DFT results

Within PBE, Ni₂Ge₃(101̄0) surface (P3̄m1, No. 164) (10.5 Å film) is found to have a mean nearest-neighbour (NN) spacing of 2.383 Å, a geometric slab thickness excluding atomic radii of 9.270 Å and a shortest nearest-neighbor distance of 2.269 Å.
Within PBE+D3, GaIn₂AsSb₂(010) surface (Imm2, No. 44) (6.7 Å film) is found to have a theoretical Eg of 0.00 eV.
Within PBEsol, ordered Ga₀.₄Al₀.₆As₀.₂Sb₀.₈ (R3m, No. 160) is found to have an average volume per atom of 27.7 Å³/atom.
Within PBEsol, VTiO₄(010) surface (Pc, No. 7) (9.1 Å film) (remark: doubtful) is found to have an average DOS within approximately ±0.2 eV of the Fermi level of 0.234 states/eV per atom and a DOS spin polarization near EF of 97.65 %.
Lu substituting for Ca in CsCaH3 (R-3m) (under -1% of biaxial strain in the (111) plane (on the ordered crystal's own axes), 1 in 7) was studied in LDA, where its substitution energy E_sub equals 0.94 eV.
A tin-for-phosphorus substitution (SnP) in Al₃PAsSb (P3m1, No. 156) (1 in 4) was studied in PBEsol, where its substitution energy E_sub equals 1.96 eV.
Zr2SSe2Te (P3m1) was studied in r2SCAN+D3(BJ), where its average DOS within approximately ±0.4 eV of the Fermi level equals 0.328 states/eV per atom.
CsCl-type RbBr(110) surface (Pm3̄m, No. 221) (11.5 Å film) was studied in PET-OMAD-S (machine-learned potential), where its surface formation energy equals 0.16 J/m2.
Within rev-vdW-DF2, Al₂CuIr(110) surface (Cmme, No. 67) (4.3 Å film) is found to have a work function of 4.97 eV.
Within LDA, a sheet of Sn2BiSb3Te8 (Pm) (2 layers) is found to have an IP of 4.89 eV.
Within HSE06, a freestanding sheet of BiSb₅Se₆Te₃ is found to have an EA of 4.71 eV.
Au₂Ba (P6/mmm, No. 191) was studied in PBEsol, where its lattice parameter along the a axis equals 4.816 Å, its c lattice constant equals 4.109 Å, its theoretical density equals 10.69 g/cm3, its mean nearest-neighbour (NN) spacing equals 3.006 Å and its shortest nearest-neighbor distance equals 2.780 Å. Experimentally, it has a = 4.804, c = 4.119 Å.
ordered YRe₂Si₀.₅Ge₀.₅C (Amm2, No. 38) was studied in PET-OMat-S (machine-learned potential), where its GH equals 71.43 GPa, its VRH Young's modulus equals 191.3 GPa, its largest normal-mode wavenumber at the simulation cell's Brillouin-zone center equals 865.3 cm-1, its νH equals 0.339, its aggregate compressional wave velocity VP equals 5.194 km/s and its transverse sound velocity vt of the polycrystalline aggregate equals 2.564 km/s.
Within r²SCAN, the (001) surface of HfTa2Ge6 (C222) (13.7 Å film) is found to have an average DOS within approximately ±0.2 eV of the Fermi level of 0.516 states/eV per atom.
Within PBEsol, the (001) surface of CaBi2 (Cmcm) (11.3 Å film) is found to have a work function of 3.81 eV.
Within MACE-MPA-0 (machine-learned potential), the (0001) surface of C40 VSi2 (P6422) (6.3 Å film) is found to have a surface formation energy of 1.87 J/m2.